Formula & Symmetry & System & Functional & Remark & Result & experiment \\
\hline
Zn$_2$SnGeO$_6$ & R3 & -1% (0001) biaxial strain & DFT (PBE) & - & strain energy E$_s$ 2.717 meV/atom; mean in-plane normal stress in the tension-positive convention -3.785 GPa & - \\
Sc2Se3 & R-3m & - & PBE+D3(BJ) & without LO-TO splitting & highest Γ-point phonon frequency 294 cm-1 & - \\
Pt & Fm-3m & - & DFT-LDA & - & density of states within about 0.2 eV of the Fermi energy 1.789 states/eV per atom; mean magnitude of the group velocity on the Fermi surface 4.314 10⁵ m/s & - \\
SnGeHf2O6 & - & sheet, +1.5% biaxial strain in its plane & DFT (PBEsol) & - & electron band mass 1.09 m_e & - \\
copper zinc hafnium sulfide (Cu$_2$ZnHfS$_4$) & I-4 & uniaxially strained by +1% along [110] & DFT (PBE) & - & electron band mass 0.58 m_e & - \\
FeCo2 & P-6m2 & -2.4% biaxial strain in the (0001) plane & DFT (PBEsol) & doubtful & density of states within about 0.2 eV of the Fermi energy 1.381 states/eV per atom; near-E$_F$ spin polarization -7.87 %; largest single-site spin moment (m$_{max}$) 1.558 μ_B; strain energy E$_s$ 7.791 meV/atom; mean in-plane normal stress in the tension-positive convention -16.20 GPa & - \\
ScInSiGeO7 & C2 & C2 order with 100% unlike pairs & SevenNet-l3i5 (machine-learned potential) & - & K$_0$ 139 GPa & - \\
Sb$_2$S$_3$ & - & isolated sheet & HSE03 & - & calculated minimum vertical band gap 1.845 eV & - \\
monteponite (CdO) & - & - & MACE-MPA-0 (machine-learned potential) & - & longitudinal wave velocity of the polycrystalline aggregate 4.779 km s⁻¹; speed of sound (shear waves, polycrystal) 2.318 km s⁻¹; Debye temperature from elastic constants 324.9 K & Debye temperature 450 K \\
MgZnGe$_2$O$_6$ & R3 & uniaxially strained by -1.2% along [11-20] & rigid-ion Morse (force field) & - & strain energy E$_s$ 1.327 meV/atom; uniaxial stress σ (positive in tension) -3.634 GPa & - \\
AgScPBr & R3m & - & DFT (PBE) & without LO-TO splitting & highest Γ-point phonon frequency 304 cm-1 & - \\
Na2CO3 & C2/m & - & DFT (r2SCAN) & - & lowest zone-center optical phonon frequency (negative if imaginary) -57.90 cm-1; one-third of the trace of the high-frequency dielectric tensor 2.273; n$_{avg}$ (long-wavelength limit, mean over directions) 1.508 & refractive index 1.5 (powder) \\
ordered Cd$_{0.5}$Zn$_{0.5}$S & P3m1 & P3m1 configuration, 12% heteroatomic pairs & DFT (PBE) & - & calculated band gap 1.2 eV & - \\
ordered Mo$_{0.5}$W$_{0.5}$N & P-6m2 & -1% (0001) biaxial strain & DFT (PBEsol) & - & length of lattice vector a 2.820 angstrom; c 11.49 angstrom; crystal density 12.91 g cm⁻³; average nearest-neighbor distance 2.151 angstrom; min. W–1NN distance 2.138 angstrom; longest W–X distance (X = first-shell neighbor) 2.178 angstrom & - \\
pre-perovskite PbTiO3 & I4/m & +2% biaxial strain in the (001) plane & DFT (PBEsol) & - & electron band mass 1.05 m_e & - \\
BaHgGeSe4 & Ama2 & - & DFT (PBEsol) & - & hole effective mass (harmonic mean over directions) 0.742 m_e & - \\
ordered Ga$_{0.5}$Al$_{0.5}$As & P3m1 & at 1.5 gigapascals & DFT (PBE) & - & hole effective mass (harmonic mean over directions) 0.163 m_e & - \\
ordered In$_{0.5}$Al$_{0.5}$N & P3m1 & +1.5% (0001) biaxial strain & r2SCAN+rVV10 & - & calculated band gap 1.4 eV & In0.5Al0.5N (alloy, wurtzite, P63mc): optical gap 2.56 eV (film, sputtered on sapphire, degenerate n-type 10^20-10^21 cm-3, Burstein-Moss shifted) \\
chromium molybdenum oxide (Cr$_2$MoO$_9$) & Cmmm & - & DFT (PBE) & - & atomic volume 14 Å^3/atom & - \\
ZrSi5N8 & I-4 & +1.5% biaxial strain in the (001) plane & DFT-LDA & - & strain energy E$_s$ 3.809 meV/atom; mean in-plane normal stress in the tension-positive convention 4.045 GPa & - \\
Sn$_2$SbNbO$_6$ & Pmm2 & at the lattice parameters of Pb$_2$SbNbO$_6$ & DFT (PBE) & - & density of states within about 0.2 eV of the Fermi energy 0.229 states/eV per atom & - \\
cubic perovskite KMnF$_3$ & - & -2% (001) biaxial strain & BLYP & - & calculated band gap 2.5 eV & - \\
AlN & F-43m & -1% biaxial strain in the (111) plane & hybrid DFT (HSE06) & - & calculated band gap 4.6 eV & unstrained AlN (zincblende, F-43m): band gap 5.4 eV (0 K) \\
ZrGe3O8 & C222 & - & DFT (PBE) & - & atomic volume 12 Å^3/atom & - \\
ordered TlCl$_{0.5}$I$_{0.5}$ & - & isolated sheet & DFT (PBE) & doubtful & ionisation energy 5.1 eV & - \\
Zn$_3$SeTe$_2$ & Cmc2$_1$ & - & Stillinger-Weber (force field) & without LO-TO splitting & highest Γ-point phonon frequency 312 cm-1 & - \\
Pd-Au-In compound PdAu$_2$In$_3$ & R3m & - & PET-MAD-S 1.6 (machine-learned potential) & - & G$_H$ 5.14 GPa; VRH Young's modulus 15.11 GPa; C$_{11}$ 89.61 GPa; C$_{12}$ 82.52 GPa; C$_{13}$ 72.57 GPa; C$_{33}$ 96.35 GPa & - \\
nickel titanium oxide (NiTiO$_3$) & R3c & +1% (0001) biaxial strain & DFT (r2SCAN) & - & length of lattice vector a 5.055 angstrom; c 13.71 angstrom; crystal density 5.076 g cm⁻³; average nearest-neighbor distance 1.903 angstrom; min. O–1NN distance 1.868 angstrom; longest O–X distance (X = first-shell neighbor) 2.135 angstrom & NiTiO3 (R3c): a = 5.039, c = 13.84 Å (film, high-resolution X-ray diffraction); unstrained NiTiO3 (R-3): density 5.097 g/cm³ \\
cesium titanium tungsten iodide (Cs$_2$TiWI$_6$) & P-3m1 & - & PET-MAD-S 1.6 (machine-learned potential) & - & lowest zone-center optical phonon frequency (negative if imaginary) -199.0 cm-1 & - \\
Sr2TiSnO6 & P4/mmm & - & rigid-ion Morse (force field) & - & lowest zone-center optical phonon frequency (negative if imaginary) 27.05 cm-1 & - \\
Ru-Ni-Cu compound RuNi$_2$Cu & P-6m2 & - & DFT-LDA & - & calculated band gap 0.0 eV & - \\
GeSi$_5$ & Imm2 & at 2 gigapascals & GFN1-xTB (tight binding) & - & atomic volume 22 Å^3/atom & - \\